Calculated properties

compound, space group, system, functional, average volume per atom [Å3/atom], experiment
B3N2As, I-4m2, biaxially strained by +1.6% in the (001) plane, GFN1-xTB (tight binding), 8, -
B2 ScMg, Pm-3m, -, r2SCAN meta-GGA, 23, -
cubic BAs, -, uniaxial strain ε = -1.5% along [110], optB88-vdW, 14, unstrained BAs (F-43m): volume = 13.63 Å³/atom (diffraction)
Si4Ge3C, P-43m, -, DFT (PBEsol), 18, -
Li8SeO3, Pm-3m, -, DFT (PBE), 11, -
BeZnS2 (beryllium zinc sulfide), P3m1, uniaxial strain ε = +2% along [0001], DFT (PBEsol), 17, -
B3PN2, Imm2, -, GFN1-xTB (tight binding), 8, -
A15 V3Si, Pm-3n, -, DFT (PBEsol), 13, volume = 13.24 Å³/atom (diffraction)